{"formula": "SrAg3Al2", "sg": "P6/mmm", "case": "+3% uniaxial strain along [0001], other dimensions held", "xc": "hybrid DFT (HSE06)", "density of states within about 0.2 eV of the Fermi energy [states/eV per atom]": 0.359, "axial stress under uniaxial loading (tensile positive) [GPa]": 4.079}
{"formula": "MnP-type WP", "case": "-0.75% strain applied along the [010] axis", "xc": "DFT (PBEsol)", "V/N [Å^3/atom]": 14, "observed": "unstrained WP (Pnma): volume = 14.39 Å³/atom (diffraction)"}
{"formula": "AgPt3Cu2Al3 intermetallic", "sg": "#25", "xc": "DFT (PBEsol)", "V/N [Å^3/atom]": 16}
{"formula": "La4BiSe2S", "sg": "Fmmm", "xc": "vdW-DF-cx", "density of states within about 0.4 eV of the Fermi energy [states/eV per atom]": 0.568}
{"formula": "MgPd4Zn4 intermetallic", "sg": "#139", "xc": "DFT (r2SCAN)", "theoretical density [g/cc]": 9.047, "average nearest-neighbor distance [Å]": 2.622, "cell length a [Å]": 8.160, "c lattice constant [Å]": 3.923, "average of the 12 shortest interatomic distances from the Zn site [Å]": 2.722}
{"formula": "Pt3MoSe5Te3", "sg": "#156", "xc": "DFT-LDA", "remark": "doubtful: it includes the strain energy of another functional's geometry", "ΔH_f [eV atom⁻¹]": -0.3}
{"formula": "AuTa4C2Sb", "sg": "#187", "case": "with the lattice vectors of Ta4AuC2As", "xc": "MS-PBEl", "density of states within about 0.2 eV of the Fermi energy [states/eV per atom]": 0.243}
{"formula": "ZnSi2O5", "sg": "#15", "xc": "DFT (PBEsol)", "V/N [Å^3/atom]": 10}